Calculated properties

We ran r2SCAN+rVV10 on Ti4ON4 (I4/m) and found that its modulus of rigidity is 174 GPa and its modulus of elasticity is 425 GPa.
We ran r2SCAN+rVV10 on CdZn4Te5 (I-4) and found that its modulus of rigidity is 22 GPa and its modulus of elasticity is 58 GPa.
When NiRuGa2 (#123) is calculated with r²SCAN, the modulus of rigidity is 90 GPa and the modulus of elasticity is 234 GPa.
When PuFeAl4 (#51) is calculated with r²SCAN, the modulus of rigidity is 72 GPa and the modulus of elasticity is 171 GPa.
When Tm2Cu2Pb (P4/mbm) is calculated with r²SCAN, the modulus of rigidity is 44 GPa and the modulus of elasticity is 111 GPa.
When CoO2 (cobalt dioxide) (#87) is calculated with r²SCAN, the modulus of rigidity is 53 GPa and the modulus of elasticity is 144 GPa.
When CaCu9Si2 (#141) is calculated with r²SCAN, the modulus of rigidity is 47 GPa and the modulus of elasticity is 125 GPa.
We ran r²SCAN on BaPd3Ag2 (#191) and found that its modulus of rigidity is 39 GPa and its modulus of elasticity is 103 GPa.
We ran r²SCAN on LaPd3S4 (Pm-3n) and found that its modulus of rigidity is 36 GPa and its modulus of elasticity is 97 GPa.
When Sc5Mo2 (C2/m) is calculated with r²SCAN, the modulus of rigidity is 18 GPa and the modulus of elasticity is 50 GPa.
We ran r2SCAN+rVV10 on SrPdIn4 (#63) and found that its modulus of rigidity is 30 GPa and its modulus of elasticity is 78 GPa.
We ran r²SCAN on hexagonal rhenium diboride (#194) and found that its modulus of rigidity is 292 GPa and its modulus of elasticity is 686 GPa. Experimentally, it has a shear modulus of 276 GPa (polycrystal, 300 K, resonant ultrasound spectroscopy) and a Young's modulus of 712 GPa (polycrystal, nanoindentation).